We ran r²SCAN on the (110) face of Zn4V2O9 (No. 4) and found that its surface energy γ is 0.63 J/m^2. We ran r²SCAN on the (100) face of Re8OsSiAs20 (No. 12) (remark: on (100), next to Os) and found that its r2SCAN E_act for H2_ads dissociation is 0.08 eV, its energy of the H2 dissociation transition state with the r2SCAN functional is -0.29 eV and its DFT-r2SCAN energy of side-by-side H2 dissociation products is -0.31 eV. When LiMg16Zn15Te31F (No. 8) is calculated with HSEsol, the volume per atom is 30.6 Å³ per atom. We ran r²SCAN on Sc4Ti2C5 (No. 12) and found that its modulus of rigidity (G) is 104 GPa and its Young's modulus is 253 GPa. When Hf3Zr2Nb3N8 (No. 229) is calculated with r²SCAN, the formation energy is -1.62 eV per atom. When the (100) face of La7Nb (No. 225) is calculated with LDA, the surface energy γ is 0.81 J/m^2. We ran r²SCAN+U+rVV10 on Cu3O4 (No. 15) and found that its volume per atom is 10.6 Å³ per atom. We ran r²SCAN+rVV10 on Ba3HfSnSe4S3 (No. 173) and found that its ρ is 5.03 g/cm³, its energy relative to competing phases is 41 meV atom⁻¹ and its cohesive energy Ec is 4.88 eV per atom. When Ba2Nb4O6N (I4/mmm) is calculated with r²SCAN, the surface energy of the most stable facet and termination is 0.56 J/m^2 and the electron work function for the energetically most favorable surface orientation and termination is 1.20 eV. We ran HSE06+D3 on Cs3LiAg2TeS2 (No. 63) and found that its formation energy is -0.95 eV per atom. When NdOsB4 (No. 55) is calculated with r²SCAN, the formation energy is -0.52 eV per atom. When ScGaO3 (No. 194) is calculated with HSE06, the formation energy is -2.83 eV per atom. We ran r²SCAN on YTc2 (No. 227) and found that its average energy of a set of vacancies is 2.53 eV. We ran r²SCAN+U on a neutral V vacancy in Li2SnV2O6 (Pnma) (V-rich) and found that its E_form is 3.91 eV. When CoOs2Au2Al4 (I4mm) is calculated with r²SCAN, the volume per atom is 14.0 Å³ per atom. We ran r²SCAN on the (120) face of LaNi2Zn3 (No. 38) (nonmagnetic calculation) and found that its surface energy γ is 1.09 J/m^2. We ran HSE06 on Be4PaN4 (No. 141) and found that its calculated Eg^dir is 0.57 eV. When Ti3Co4Ga (No. 166) is calculated with r²SCAN, the net spin moment is 0.38 μB/atom. We ran DD-r²SCANH with spin-orbit coupling on HgMoTe2 (P63/mmc) and found that its offset of the lowest direct gap above the band gap computed with DD-r²SCANH is 0.08 eV. When MgV2F12 (P21) is calculated with r²SCAN+U+rVV10, the net spin moment is 0.00 μB/atom. When the (101) face of TiMnCo (No. 74) is calculated with r²SCAN, the surface energy γ is 2.41 J/m^2. When Ca2YO3 (No. 139) is calculated with r²SCAN+rVV10, the formation energy is -3.20 eV per atom. We ran HSE06 on Na3Zn4InF12 (No. 146) and found that its calculated VBM–CBM gap is 4.73 eV. We ran r²SCAN on Fe2MnSi (P42/mmc) and found that its largest site-resolved magnetic moment is 2.53 μ_B, its saturation magnetic polarisation Js is 1.80 T, its magnitude of the spin polarisation of the Fermi-level density of states is 12 % and its energy gain of the FM state over the most stable alternative spin configuration is 57 meV per magnetic atom. Experiment gives Fe2MnSi (Fm-3m) a saturation moment per atom of 0.525 μB (magnetization). We ran r²SCAN+rVV10 on the (111) face of RhAsSe (No. 198) (remark: may be polar) and found that its surface energy γ is 1.69 J/m^2. When interstitial Cu in Al2Cr3O12 (Pbcn) is calculated with r²SCAN, the binding energy of an extra copper atom to the host lattice is -0.41 eV, the ΔV on adding one Cu atom is 8.5 Å³ and the Cu-induced change in net cell magnetic moment (one atom added) is 1 μ_B. When Sr4AgO6 (No. 2) is calculated with r²SCAN, the formation energy is -2.22 eV per atom. When Ba3GaN3 (P63/m) is calculated with r²SCAN, the volume per atom is 22.9 Å³ per atom. When Hf4PbO2 (P63/mmc) is calculated with r²SCAN, the volume per atom is 16.5 Å³ per atom. We ran HSE06 on CaBi2O5 (No. 61) and found that its calculated Eg^dir is 1.68 eV. We ran RPBE on NbCuAg (No. 187) and found that its oxygen adsorption energy calculated with the RPBE functional is -1.04 eV. We ran r²SCAN on the (11-1) face of BiNbO4 (No. 13) and found that its surface energy γ is 0.44 J/m^2.